DFT results

Q: What does HISS give for Ba2CaNbO6 (C2/m) (-3% uniaxial strain along [100])?
A: The N(E) within ~0.2 eV of EF is 0.539 states/eV per atom, the strain energy Es is 2.387 meV per atom and the stress along the uniaxial loading direction (positive for tension) is -3.108 GPa.

Task: estimate the mBEEF result for GaScAl2N4 (Cm).
Answer: theoretical min. direct gap 2.651 eV

Task: estimate the PBEsol result for TiNbFe (Imma).
Answer: θD^el 403.3 K

Task: estimate the PET-OMat-S (machine-learned potential) result for CaAuSi (P-6m2).
Answer: average volume per atom 22.2 A^3/atom

Task: estimate the HSE06 result for Ti2NbV2Fe (C2/m).
Answer: N(E) within ~0.4 eV of EF 0.559 states/eV per atom, maximum zone-centre phonon frequency ω_max of the modelled cell 390.0 1/cm and ΔH_mix relative to Ti2V3Fe (R-3m) and Ti2Nb3Fe (R-3m) 33.88 meV per atom

Q: What does PBEsol give for Li2TlPO4 (I-42m) (-1% uniaxial strain along [100])?
A: The average volume per atom is 12.3 A^3/atom.

Q: What does HSE06 give for WMoGe2Si2 (Amm2)?
A: The N(E) within ~0.2 eV of EF is 0.059 states/eV per atom.

Q: What does PBEsol+U give for Mg2Sc6O (Fm-3m) (remark: without LO-TO splitting)?
A: The highest optical phonon frequency at Γ is 383 1/cm.

Q: What does LDA give for Al4As3Sb (Amm2)?
A: The bulk modulus B0 is 69 GPa.

Task: estimate the WC result for ZnInAsSe (R3m) (remark: doubtful: the result may owe much to the strain of another method's geometry).
Answer: theoretical bandgap energy 0.00 eV

Q: What does LAK give for TaIrRhZn (I-4m2) (-0.75% axial strain in the [001] direction)?
A: The N(E) within ~0.2 eV of EF is 0.253 states/eV per atom, the mean magnitude of the group velocity on the Fermi surface is 7.504 10⁵ m/s, the strain energy Es is 0.458 meV per atom and the stress along the uniaxial loading direction (positive for tension) is -1.446 GPa.

Q: What does OFR2 give for Sr4SnAs (Cmcm)?
A: The average volume per atom is 34.7 A^3/atom.

Task: estimate the MACE-MPA-0 (machine-learned potential) result for LaFeGa5 (P4/mmm) (remark: not the ground state).
Answer: average volume per atom 19.0 A^3/atom

Q: What does PBEsol give for Nb2MoO8 (P1) ((001) in-plane biaxial strain of +2.4%)?
A: The ε(0) is 19.9.

Q: What does HSE06 give for AlBP2 (P3m1) (pressure: 6 GPa)?
A: The theoretical bandgap energy is 1.06 eV.

Q: What does rVV10 give for Lu2PbCl2 (R-3m)?
A: The bulk modulus B0 is 28 GPa.

Q: What does r2SCAN give for Al5N3O3 (Pmm2)?
A: The lowest q = 0 optical phonon frequency ν_opt (minus sign if imaginary) is 118.2 1/cm.

Task: estimate the PBEsol result for GaAl2As3 (I-4m2) (-1.2% biaxial strain in the (110) plane).
Answer: strain energy Es 2.384 meV per atom and average in-plane stress (σxx + σyy)/2 (tensile > 0) -1.370 GPa

When unstrained LiInTe2 (chalcopyrite, I-42d) is measured, the band gap is 1.46 eV.
Task: estimate the HSE06 result for chalcopyrite LiInTe2 ((110) in-plane biaxial strain of +2.4%).
Answer: theoretical bandgap energy 2.10 eV

Task: estimate the mBEEF result for ScBiSe3 (P2_1/m).
Answer: directionally averaged hole effective mass (harmonic mean) 0.527 mₑ

Q: What does HSE06 give for Cu3Al3SeS5 (P31m)?
A: The directionally averaged hole effective mass (harmonic mean) is 0.523 mₑ and the ΔH_mix relative to CuAlSe2 (P3m1) and CuAlS2 (P3m1) is 13.99 meV per atom.

Q: What does PET-OMAD-S (machine-learned potential) give for Na4SeS (P4/mmm)?
A: The transverse wave speed cT in a polycrystalline solid is 2.569 km/s and the θD^el is 292.4 K.

Task: estimate the PBEsol result for La3Ga2 (I4/mmm) ((001) in-plane biaxial strain of -1.5%).
Answer: theoretical bandgap energy 0.00 eV

Q: What does r2SCAN give for RuRhAl2 (Fm-3m)?
A: The average volume per atom is 13.2 A^3/atom.

Task: estimate the GW (G0W0 from r2SCAN) result for YAlN2 (P3m1).
Answer: theoretical min. direct gap 3.569 eV

Task: estimate the PBEsol result for Ni2B (I4/mcm) ((001) in-plane biaxial strain of +1%).
Answer: N(E) within ~0.2 eV of EF 0.637 states/eV per atom, strain energy Es 2.659 meV per atom and average in-plane stress (σxx + σyy)/2 (tensile > 0) 4.810 GPa

Q: What does r2SCAN+rVV10 give for GaSb3Se4Te2 (R3m) ((0001) in-plane biaxial strain of +0.8%)?
A: The strain along the (0001) plane normal is -0.880 %.

Q: What does PBEsol give for Y3Co2Ga (P4/mmm)?
A: The average volume per atom is 19.4 A^3/atom.

Q: What does r2SCAN give for Ni6Zn2C (Fm-3m)?
A: The lattice constant a is 7.226 Å, the theoretical density is 8.714 g cm⁻³ and the mean nearest-neighbour distance is 2.010 Å.

In experiments on unstrained InBi (P4/nmm), the volume is 29.88 Å³/atom (diffraction).
Task: estimate the r2SCAN result for InBi (P4/nmm) ((001) in-plane biaxial strain of +2.4%) (remark: doubtful: it relaxed to a cell whose proportions differ from the given one's by over 8%).
Answer: average volume per atom 31.8 A^3/atom

In experiments on H2CdO2 (hexagonal, P-3m1), the formation enthalpy is -561 kJ/mol (298 K).
Task: estimate the MACE-MPA-0 (machine-learned potential) result for γ-H2CdO2.
Answer: E_f -1.21 eV/atom

Task: estimate the r2SCAN result for Nb2CN (Imm2).
Answer: average volume per atom 11.2 A^3/atom